{"compound": "VCr2C2", "space_group": "Cmc21", "method": "r2SCAN meta-GGA", "mean atomic volume [Å^3/atom]": 9.2, "experiment": "VCr2C2 (Cmcm): volume = 9.27 Å³/atom (diffraction)"}
{"compound": "half-Heusler ThRhSb", "method": "r2SCAN+rVV10", "mean atomic volume [Å^3/atom]": 24.8}
{"compound": "Fe2MnAl", "space_group": "I4/mmm", "method": "r2SCAN meta-GGA", "mean atomic volume [Å^3/atom]": 12.6}
{"compound": "Cu6CrO8", "space_group": "Fm-3m", "method": "r2SCAN meta-GGA", "mean atomic volume [Å^3/atom]": 12.2}
{"compound": "Na3VO4", "space_group": "Pmn21", "method": "r2SCAN meta-GGA", "mean atomic volume [Å^3/atom]": 14.7}
{"compound": "CaAs2P", "space_group": "P-1", "method": "r2SCAN+rVV10", "mean atomic volume [Å^3/atom]": 22.0}
{"compound": "CdAu2SiSeS3", "space_group": "Cm", "method": "HSE06 hybrid DFT", "mean atomic volume [Å^3/atom]": 23.4}
{"compound": "FeP4O11", "space_group": "P-1", "method": "r2SCAN+U", "mean atomic volume [Å^3/atom]": 12.8, "experiment": "volume = 12.67 Å³/atom (293 K, diffraction)"}
{"compound": "Sc6Ni2Rh", "space_group": "Immm", "method": "r2SCAN meta-GGA", "mean atomic volume [Å^3/atom]": 18.9}
{"compound": "Sc2HfN3", "space_group": "P-3m1", "method": "r2SCAN meta-GGA", "mean atomic volume [Å^3/atom]": 11.4}
{"compound": "In4GeS3", "space_group": "I4/mmm", "method": "r2SCAN meta-GGA", "mean atomic volume [Å^3/atom]": 22.1}
{"compound": "Ti2CuSi4", "space_group": "Cmcm", "method": "r2SCAN meta-GGA", "mean atomic volume [Å^3/atom]": 13.8}
{"compound": "K2HgSe2", "space_group": "I4/mmm", "method": "r2SCAN meta-GGA", "mean atomic volume [Å^3/atom]": 38.0}
{"compound": "Sc3GeN2", "space_group": "P63/mmc", "method": "r2SCAN+rVV10", "mean atomic volume [Å^3/atom]": 13.9}
{"compound": "RbHgAs", "space_group": "P63/mmc", "method": "r2SCAN+rVV10", "mean atomic volume [Å^3/atom]": 31.4}
{"compound": "Cu6Ga5", "space_group": "Cm", "method": "r2SCAN meta-GGA", "mean atomic volume [Å^3/atom]": 13.6}
{"compound": "AgGaTe2", "space_group": "I-42d", "method": "HSEsol", "mean atomic volume [Å^3/atom]": 29.7, "experiment": "volume = 29.51 Å³/atom (diffraction)"}
{"compound": "Hg4CdTe5", "space_group": "P3m1", "method": "r2SCAN+rVV10", "mean atomic volume [Å^3/atom]": 34.8}
{"compound": "hexagonal FeGe", "space_group": "P6/mmm", "method": "r2SCAN meta-GGA", "mean atomic volume [Å^3/atom]": 14.7, "experiment": "FeGe (P213): volume = 12.89 Å³/atom (diffraction)"}
{"compound": "NaLaTa2O7", "space_group": "I-4m2", "method": "r2SCAN meta-GGA", "mean atomic volume [Å^3/atom]": 14.7}
{"compound": "AgAsO2", "space_group": "P21", "method": "r2SCAN meta-GGA", "mean atomic volume [Å^3/atom]": 16.4}
{"compound": "V3GeC2", "space_group": "P63/mmc", "method": "r2SCAN meta-GGA", "mean atomic volume [Å^3/atom]": 10.8}
{"compound": "YMnB4", "space_group": "Pbam", "method": "r2SCAN meta-GGA", "mean atomic volume [Å^3/atom]": 9.7}
{"compound": "VCo2B4", "space_group": "Immm", "method": "r2SCAN+rVV10", "mean atomic volume [Å^3/atom]": 7.6}
{"compound": "ScTe", "space_group": "Fm-3m", "method": "r2SCAN meta-GGA", "mean atomic volume [Å^3/atom]": 25.5, "experiment": "ScTe (P63/mmc): volume = 24.71 Å³/atom (293 K, diffraction)"}
{"compound": "SrMg2Ga2N4", "space_group": "Cm", "method": "r2SCAN meta-GGA", "mean atomic volume [Å^3/atom]": 12.8}
{"compound": "Ti3PdO", "space_group": "I4/mcm", "method": "r2SCAN meta-GGA", "mean atomic volume [Å^3/atom]": 13.7}
{"compound": "Y3Cu", "space_group": "Pnma", "method": "r2SCAN meta-GGA", "mean atomic volume [Å^3/atom]": 27.6}
{"compound": "BaSrCa2Si2O8", "space_group": "P-3", "method": "r2SCAN meta-GGA", "mean atomic volume [Å^3/atom]": 14.9}
{"compound": "IrSi", "space_group": "Pm-3m", "method": "r2SCAN meta-GGA", "mean atomic volume [Å^3/atom]": 13.3, "experiment": "IrSi (Pnma): volume = 13.99 Å³/atom (diffraction)"}
{"compound": "GdCrO3", "space_group": "Pnma", "method": "r2SCAN+U", "mean atomic volume [Å^3/atom]": 11.2, "experiment": "volume = 11.13 Å³/atom (diffraction)"}
{"compound": "Hg3ZnTe4", "space_group": "I-42m", "method": "r2SCANh", "mean atomic volume [Å^3/atom]": 33.3}